Calculated properties

When trigonal AlGa5P5As in P3m1 is calculated with mTASK, the calculated E_g (direct) is 2.128 eV.
We ran HSE06@PBE on orthorhombic Hf2PbBaO6 in Pmm2 and found that its calculated E_g (direct) is 4.985 eV.
We ran DFT-HSE06 on In2Ga3P4Sb in Cm (-1.2% uniaxial strain along [010]) and found that its calculated E_g (direct) is 1.411 eV.
Measurements on unstrained Na0.5Bi0.5TiO3 (alloy, R3c) find an optical gap of 3.03 eV (ceramic, direct-gap Tauc extrapolation, UV-visible Tauc plot). We ran PBE0 on orthorhombic bismuth sodium titanate (NaBiTi2O6) in Cmm2 (same cell size and shape as NaBiSn2O6) and found that its calculated E_g (direct) is 4.609 eV.
We ran DFT-r2SCAN on Ba2SnTe3 in P-3m1 and found that its calculated E_g (direct) is 1.693 eV.
When tetragonal Zn2BeMg2Te5 in I-4m2 (uniaxial [110] strain of -1.6%) is calculated with DFT-HSE06, the calculated E_g (direct) is 2.717 eV and the strain energy per atom is 0.915 meV atom⁻¹.
We ran MS-B86bl on trigonal YLaGeN2O2 in P3m1 and found that its calculated E_g (direct) is 1.922 eV.
When unstrained MgGeO3 (Pbca) is measured, the optical gap is 5.68 eV (polycrystal, 295 K, diffuse reflectance). We ran LMBJ on monoclinic magnesium metagermanate (MgGeO3) in P2_1/m (uniaxial [010] strain of -3%) and found that its calculated E_g (direct) is 6.203 eV.
When tetragonal Bi3Mg4Cs in P4/mmm is calculated with DFT-HSE06, the calculated E_g (direct) is 1.284 eV.
We ran PBEsol0 on monoclinic C8H4Cl2N2 in C2/c and found that its calculated E_g (direct) is 4.294 eV.
In experiments on unstrained CaF2 (Fm-3m), the smallest direct gap is 12.1 eV (far-UV reflectance). We ran DFT-HSE06 on fluorite calcium fluoride (biaxially strained by -3% in the (110) plane) and found that its calculated E_g (direct) is 9.691 eV, its directional harmonic mean hole mass ⟨1/m_h*⟩⁻¹ is 1.829 m0 and its average in-plane normal stress (+ tensile, − compressive) is -4.948 GPa.
We ran DFT-PBEsol on monoclinic HgPb3SSe3 in Cm and found that its calculated E_g (direct) is 0.677 eV.
We ran DFT-HSE06 on tetragonal Ga2Al2ScN5 in I-4m2 and found that its calculated E_g (direct) is 3.691 eV.
We ran PBE0@PBE on tetragonal Zr3HfSe8 in P-4m2 and found that its calculated E_g (direct) is 1.944 eV.
When triclinic C9H7As3 in P-1 (pressure: 1 GPa) is calculated with TM, the calculated E_g (direct) is 0.790 eV.
We ran DFT-HSE06 on YbAsO4 in I41/amd (-3% uniaxial strain along [001]) (remark: 4f levels left out) and found that its calculated E_g (direct) is 6.188 eV, its directional harmonic mean hole mass ⟨1/m_h*⟩⁻¹ is 2.551 m0, its strain energy per atom is 11.20 meV atom⁻¹ and its uniaxial stress (tension positive) is -9.564 GPa.
We ran MS-PBEl on MgHgPb2P4 in I-4 (on the lattice of MgHgSn2P4) (remark: doubtful: the gap is so narrow that the bands may be crossed or inverted) and found that its calculated E_g (direct) is 0.069 eV.
When triclinic Tl4Ag4S6TeSe in P1 (uniaxial strain ∥ [001]: +3.6%, transverse dimensions constant) is calculated with DFT-HSE06, the calculated E_g (direct) is 0.247 eV.
When marcasite iron(II) disulfide in Pnnm is calculated with DFT-PBEsol, the calculated E_g (direct) is 1.245 eV.
When C9H3BCl4F2N2 in P-1 (at 1.5 GPa) is calculated with HISS, the calculated E_g (direct) is 2.240 eV.
Experimentally, ZnGeN2 (Pna21) has a band gap of 3.4 eV (direct). When ZnGeN2 in R3m is calculated with DFT-HSE06, the calculated E_g (direct) is 0.532 eV.
We ran r²SCAN0 on tetragonal GaInCuAgSe4 in I-4 (biaxially strained by +1% in the (100) plane) and found that its calculated E_g (direct) is 1.907 eV.
When orthorhombic CI3F in Pnma is calculated with PBEsol0, the calculated E_g (direct) is 3.567 eV.
We ran evGW@r²SCAN on monoclinic C8H6Se2 in P2_1/c (same cell size and shape as C8H6S2) and found that its calculated E_g (direct) is 4.432 eV.
We ran r²SCANh on monoclinic ZnMgSr4Sb4 in Cm (biaxially strained by +1.5% in the (001) plane) and found that its calculated E_g (direct) is 1.413 eV.
When monoclinic C6H5ClN2O2 in Pc (pressure: 1.5 GPa) is calculated with revPBE0, the calculated E_g (direct) is 3.072 eV.
When monoclinic Cs2SiS3 in C2/m (uniaxial [100] strain of +1%) is calculated with DFT-PBEsol, the calculated E_g (direct) is 2.952 eV.
We ran PBEsol+D3(BJ) on monoclinic C4H4O2 in P2_1 (pressure: 0.5 GPa) and found that its calculated E_g (direct) is 3.489 eV.
We ran GW (G₀W₀@r²SCAN) on triclinic GaIn2BNP3 in P1 (under biaxial strain of +2% in the (010) plane, other dimensions fixed) and found that its calculated E_g (direct) is 0.641 eV.
In the lab, C18H12N2O2 (P-1) shows an optical gap of 2.1 eV (film, UV-Vis absorption onset). We ran OFR2 on C18H12N2O2 in P-1 and found that its calculated E_g (direct) is 1.168 eV.
When rhombohedral ScCsSSe in R3m is calculated with DFT (LDA), the calculated E_g (direct) is 1.933 eV.
When SrTiO3 (I4/mcm) is measured, the band gap is 3.26 eV (perovskite, single crystal, 3 K, optical absorption). We ran PBEsol0 on tetragonal STO in I4/mcm and found that its calculated E_g (direct) is 4.064 eV.